Calculated properties

GLLB-SC run on PbTi2O5 [Pmmn], at 4.5 GPa finished: calculated energy band gap = 3.26 eV
PBEsol run on ScCo3C [Pm-3m] finished: B0 = 235 GPa
r2SCAN run on YIrP2 [I-4m2] (remark: without LO-TO splitting) finished: highest optical phonon frequency at Γ = 373 cm-1
PBEsol run on WC-type NbN (remark: doubtful) finished: free-carrier plasma energy in the c direction = 1.471 eV; vs observed: NbN (Fm-3m): plasma energy 10.6 eV (film, ellipsometry)